LiCuTe (F-43m)
functional: SG4
remark: doubtful
static εr: 12.7

hexagonal La2O3 (P-3m1)
functional: OFR2
average volume per atom: 16.0 Å3/atom
lab value: La2O3 (Ia-3): volume = 18.62 Å³/atom (diffraction)

TlO3Br (R3m)
functional: GGA-PBEsol
static εr: 17.7

alpha-arsenic triselenide, (010) plane strained biaxially by +0.75%
functional: HSE12
theoretical Eg^dir: 2.625 eV
lab value: unstrained As2Se3 (phase not stated): smallest direct gap = 2.0 eV (single crystal, 300 K, optical absorption)

Pb2Ti3O8 (C2/m, monoclinic), (010) plane strained biaxially by +1.5%
functional: r²SCAN
energy difference ΔE with respect to the unstrained lattice: 2.580 meV per atom
mean in-plane stress σ∥ (positive = tensile): 1.956 GPa

Ag2NaInBr4 (P2/m, monoclinic)
functional: TPSSh
theoretical Eg^dir: 2.772 eV

strontium carbide-II
functional: GGA-PBEsol
average volume per atom: 18.6 Å3/atom
lab value: volume = 19.25 Å³/atom (diffraction)

Ba3Sb2O8 (R-3m), +2.4% biaxial strain in the (0001) plane
functional: HSE
remark: without LO-TO splitting
maximum zone-center phonon frequency (no LO-TO splitting): 794 1/cm

ZrIn2Zn (I4/mmm, tetragonal)
functional: HSE
minimum optical phonon frequency ω_min at the Γ point (imaginary modes negative): 74.57 1/cm

ScAl2CNO (R-3m, rhombohedral)
functional: HSE
theoretical Eg^dir: 1.963 eV
directional harmonic mean hole mass ⟨1/mh*⟩⁻¹: 0.422 m₀

Ni2STe (P-4m2, tetragonal)
functional: r²SCAN
D(E) averaged from about 0.2 eV below to about 0.2 eV above EF: 0.842 states/eV per atom
avg. Fermi velocity vF: 3.439 10⁵ m/s

Ba2MgCu (R3m)
functional: HISS
theoretical band gap: 0.00 eV

In6P4SbAs (Cm, monoclinic), (010) plane strained biaxially by -3%
functional: HSE
theoretical band gap: 0.75 eV

RhGaS (Pmn2_1, orthorhombic), [010] axis strained by +2%, remaining dimensions unchanged
functional: HSE
minimum optical phonon frequency ω_min at the Γ point (imaginary modes negative): 84.15 1/cm

CaCdZnS3 (Cm)
functional: MS0
enthalpy of formation: -1.15 eV atom⁻¹

tetragonal barium tungstate, initial structure: I41/a
functional: r²SCAN
incompressibility: 63 GPa
lab value: bulk modulus = 57 GPa (scheelite, powder x-ray diffraction under pressure)

Hg3ZnS4 (R3m, rhombohedral)
functional: SevenNet-0 (machine-learned potential)
incompressibility: 50 GPa

CrC (Fm-3m), -1.6% biaxial strain in the (110) plane
functional: DFT-LDA
total magnetic moment per atom: 0.00 μB/atom

InAlP2 (I-42d, tetragonal), (001) plane strained biaxially by +3%
functional: GFN1-xTB (tight binding)
minimum optical phonon frequency ω_min at the Γ point (imaginary modes negative): 73.38 1/cm

MnNi3Ga2 (P-3m1, trigonal)
functional: SevenNet-0 (machine-learned potential)
average volume per atom: 12.2 Å3/atom

Zn3CdTe4 (P-43m, cubic)
functional: GGA-PBEsol
max. Γ phonon freq. (computed cell): 176.6 1/cm
ΔE_mix vs. F-43m CdTe and F-43m ZnTe: 9.804 meV per atom

Mn2CoSn (F-43m, cubic)
functional: HSE
D(E) averaged from about 0.2 eV below to about 0.2 eV above EF: 0.340 states/eV per atom
degree of spin polarisation around EF: -24.71 %
largest local spin magnetic moment μ_spin: 4.040 μB

kotulskite (palladium monotelluride), [1-100] axis strained by +2.4%, remaining dimensions unchanged
functional: r²SCAN
mean nearest-neighbor separation: 2.821 Å
min. Pd–1NN distance: 2.821 Å
distance from Pd to its farthest first-shell neighbor: 2.868 Å

Zr2Se (P4/nmm, tetragonal)
functional: PET-OMAD-S (machine-learned potential)
average volume per atom: 20.6 Å3/atom
lab value: Zr2Se (Pnnm): volume = 19.98 Å³/atom (diffraction)